[LAK] CuAuSn8 in C222: volume = 27.0 Å³ per atom
[PET-OMAD-S (machine-learned potential)] vanadium sesquioxide in R-3m, at 8 GPa: volume = 14.9 Å³ per atom; vs experiment: V2O3 (R-3c) at ambient pressure: volume 9.86 Å³/atom (diffraction)
[LDA] TiOHCl in Pmm2, -0.8% biaxial strain in the (001) plane (remark: doubtful): volume = 11.0 Å³ per atom
[PET-OMat-S (machine-learned potential)] zirconium silicate in C2, at 4 GPa: volume = 14.4 Å³ per atom; vs experiment: ZrSiO4 (I41/amd) at ambient pressure: volume 10.99 Å³/atom (diffraction)
[PBE] MoSi in P213: volume = 14.5 Å³ per atom
[GFN1-xTB (tight binding)] In6P5As in Pm, +3% biaxial strain in the (001) plane: volume = 27.8 Å³ per atom
[SevenNet-l3i5 (machine-learned potential)] SrCaMg4Bi4 in P2/m: volume = 31.9 Å³ per atom
[PBE] Fe3Pt2Ni5 in C2/m: volume = 12.3 Å³ per atom
[LDA] GeAs2S2Te2 in Imm2: volume = 23.5 Å³ per atom
[PBEsol] ordered ZnS0.5Se0.5 in P3m1, P3m1 order with 25% unlike pairs: volume = 20.8 Å³ per atom
[rev-vdW-DF2] CdSiAsCl in P3m1, at 4 GPa: volume = 23.4 Å³ per atom
[PBE] Pb3Hf2ZrO9 in P4/mmm: volume = 14.4 Å³ per atom
[rigid-ion Morse (force field)] ordered Ge0.75Si0.25O2 in P2, +3% uniaxial strain along [100]: volume = 9.3 Å³ per atom
[PBEsol] AgTa3O8 in Pmmn: volume = 13.9 Å³ per atom
[r2SCAN] iron in Fm-3m (remark: doubtful): volume = 10.1 Å³ per atom; vs experiment: volume 11.58 Å³/atom (diffraction)
[PET-OMat-S (machine-learned potential)] B2 ruthenium aluminide in Pm-3m: volume = 13.6 Å³ per atom; vs experiment: volume 13.39 Å³/atom (diffraction)
[PET-OMat-S (machine-learned potential)] 6H-zinc sulfide, -1.6% biaxial strain in the (0001) plane: volume = 19.7 Å³ per atom; vs experiment: unstrained ZnS (4-layer polytype, P63mc): volume 19.81 Å³/atom (diffraction)
[rSCAN] CsCl-type IrAl: volume = 13.4 Å³ per atom
[LDA] MgSnO2 in P4/nmm: volume = 16.4 Å³ per atom
[MACE-MPA-0 (machine-learned potential)] BaSrIrO4 in I4mm, -2.4% biaxial strain in the (001) plane: volume = 14.7 Å³ per atom
[PET-OMat-S (machine-learned potential)] Ru3Ir2Co in C2/m, -1% biaxial strain in the (100) plane: volume = 13.3 Å³ per atom
[LDA] Cd5HgSe3Te3 in Cm, +1% uniaxial strain along [100]: volume = 30.7 Å³ per atom
[PET-OMat-S (machine-learned potential)] NbMoCo6 in P-6m2: volume = 11.8 Å³ per atom
[PBE+D3(BJ)] NbSbCl in R3m: volume = 22.3 Å³ per atom